formula; symmetry; system; functional; remark; result; observed
B5H2KO9; P21/c, #14; -; r2SCAN+rVV10; -; magnetization M 0.00 Bohr magnetons per atom; -
B2MnO4; C2, #5; -; r2SCAN+U; -; volume 8.4 Å3/atom; -
Co2O6RbTe; R3, #146; -; HSE06; -; calculated E_gap 1.70 eV; -
CaCl6Eu2; P-3, #147; -; r2SCAN; -; "crystal density 4.13 g cm⁻³; E_hull (compound itself excluded from the hull) 16 meV per atom; E_coh per atom 4.32 eV/atom"; -
CaF3Li; R3c, #161; -; r2SCAN; -; calculated E_gap 8.25 eV; -
Mn3O6Tl; C2/m, #12; -; r2SCAN+rVV10; -; volume 14.1 Å3/atom; -
AlMg3Si2Y3; P-62m, #189; -; r2SCAN; -; "crystal density 3.53 g cm⁻³; E_coh per atom 3.89 eV/atom; DOS at EF 0.57 per eV per atom"; -
orthorhombic LiO2; -; -; r2SCANh; -; volume 9.0 Å3/atom; volume 9.61 Å³/atom (diffraction)
antifluorite Rb2O; Fm-3m; -; HSE06; -; calculated direct band gap 3.50 eV; -
Li4CoTiO6; C2; -; r2SCAN+U; -; ΔHf -2.26 eV/atom; -
CuAu3S2; C2/c; -; DD-r2SCANH with spin-orbit coupling; -; minimum direct energy gap less the fundamental gap with the dielectric-dependent hybrid DD-r²SCANH 0.00 eV; -
Cr3FeLi3O8; C2/m, #12; -; r2SCAN+U; the magnetic order is undecided; "largest atomic magnetic moment 3.96 μB; magnetisation μ0M 0.00 T; energy change from FM to the most stable non-FM ordering -34 meV per magnetic atom"; -
GdSiZn; I41md, #109; -; r2SCAN; -; "G 67 GPa; Young's modulus E 162 GPa"; -
Au3Ho; Pmmn, #59; -; r2SCAN; -; B0 119 GPa; -
O6SeTe; R-3, #148; -; AFQMC on cohesion (against r2SCAN); -; AFQMC correction to the cohesive energy -0.06 eV/atom; -
B2GaTa5; I4/mcm, #140; -; PBE; -; "crystal density 14.30 g cm⁻³; E_hull (compound itself excluded from the hull) 6 meV per atom; E_coh per atom 7.48 eV/atom; DOS at EF 0.46 per eV per atom"; -
B2BeO4; I4cm, #108; -; a learned potential, which relaxed it where DFT didn't; -; "relaxed volume (MLIP only) 12.36 Å3/atom; E_form (relaxed and evaluated with an ML potential) -2.779 eV/atom; MLIP E_hull (MLIP-relaxed structure) 52 meV per atom"; -
Cl9Pd2Rb5; C2/m, #12; -; r2SCAN+rVV10; -; "crystal density 3.45 g cm⁻³; E_hull (compound itself excluded from the hull) 23 meV per atom; E_coh per atom 3.27 eV/atom"; -
Li4O9Ti2V3; C2/m, #12; -; r2SCAN+U; the magnetic order is undecided; "largest atomic magnetic moment 2.04 μB; magnetisation μ0M 0.00 T; energy change from FM to the most stable non-FM ordering -277 meV per magnetic atom"; -
F6NaNiRb2; I4/mmm, #139; -; r2SCAN+U; -; ΔHf -2.67 eV/atom; -
Nb3Cl7; Cm; -; r2SCAN+rVV10; -; magnetization M 0.00 Bohr magnetons per atom; -
LiOH·2H2O; P1; -; r2SCAN; -; magnetization M 0.00 Bohr magnetons per atom; -
F4Ir; Fdd2, #43; -; PBE; -; "crystal density 6.40 g cm⁻³; E_hull (compound itself excluded from the hull) 28 meV per atom; E_coh per atom 3.77 eV/atom; DOS at EF 0.65 per eV per atom"; -
cubic Cl6K2Sn; -; -; r2SCAN+rVV10; -; ΔHf -1.79 eV/atom; formation enthalpy -1.749 eV/atom (single crystal)
O17P8; P1, #1; -; r2SCAN+D4; -; volume 13.5 Å3/atom; -
Ba2GaO5Y; Imma, #74; -; r2SCAN; -; ΔHf -3.01 eV/atom; -
FLi3S; R-3c, #167; -; r2SCAN; -; ΔHf -2.10 eV/atom; -
F4Fe; I4/mmm, #139; -; r2SCAN linear response; -; "linear-response magnon bandwidth W 23 meV; paramagnetic Curie temperature θp from linear-response theory -141 K; spin-wave velocity (linear response) 6.0 km/s"; -
KRb2Se4Ta; Fddd, #70; -; r2SCAN; -; calculated E_gap 2.61 eV; -
FeGaIr2Mn6; I41md, #109; -; r2SCAN; -; ΔHf -0.29 eV/atom; -
BBe9Ni2; R3m, #160; -; r2SCAN; -; volume 7.8 Å3/atom; -
Bi3PtRhSb; C2/m, #12; nonmagnetic calculation; r2SCAN; -; B0 39 GPa; -